r2SCAN+U predicts that Al₄V₂O₉ in P3̄c1, trigonal has a bulk modulus of 245 GPa. r2SCAN+U gives Ruddlesden-Popper Sr₃Fe₂O₆ a bulk modulus of 122 GPa. r2SCAN gives BiAsO4 in I41/a a bulk modulus of 143 GPa. r2SCAN+rVV10 predicts that BaGa₂Te₄ in I422, tetragonal has a bulk modulus of 27 GPa. r2SCAN predicts that LaRhHg in P6̄2m, hexagonal has a bulk modulus of 92 GPa. r2SCAN gives La2ZnPtO6 in P21/c a bulk modulus of 165 GPa. r2SCAN+rVV10 gives (SOF3)(AsF6) in Pnma a bulk modulus of 18 GPa. r2SCAN predicts that Ti₂TcCo in Fm3̄m, cubic has a bulk modulus of 189 GPa. r2SCAN gives CoSeS in P213 a bulk modulus of 105 GPa. r2SCAN+rVV10 gives Ti₄Al₃ in P6/mmm, hexagonal a bulk modulus of 125 GPa. r2SCAN predicts that L21 Ru₂FeSi has a bulk modulus of 270 GPa. r2SCAN predicts that CaGe in Cmcm, orthorhombic has a bulk modulus of 52 GPa. r2SCAN+rVV10 predicts that Ag3Hg2In3Te8 in P-4 has a bulk modulus of 44 GPa. r2SCAN gives BaAg₂SiS₄ in I222, orthorhombic a bulk modulus of 45 GPa. r2SCAN predicts that GdCoGa₂ in Cmmm, orthorhombic has a bulk modulus of 94 GPa. r2SCAN predicts that cubic perovskite SrFeO3 in Pm-3m has a bulk modulus of 158 GPa. Measurements on SrFeO3 (Pm-3m) find a bulk modulus of 146 GPa. r2SCAN gives ZrNiSb in Pnma, orthorhombic a bulk modulus of 145 GPa. r2SCAN gives Ni₂Rh₇ in P3̄1m, trigonal a bulk modulus of 257 GPa. r2SCAN predicts that Cu2SnS3 in Cc has a bulk modulus of 75 GPa. r2SCAN predicts that Mn5GeB2 in I4/mcm has a bulk modulus of 126 GPa. r2SCAN gives Ba₅P₄ in Cmce, orthorhombic a bulk modulus of 37 GPa. r2SCAN predicts that Ta₂GaN in P6₃/mmc, hexagonal has a bulk modulus of 234 GPa. r2SCAN predicts that tetragonal gamma-lithium aluminium oxide has a bulk modulus of 101 GPa. r2SCAN+rVV10 gives Ga₂AlAsS₃ in Cm, monoclinic a bulk modulus of 48 GPa.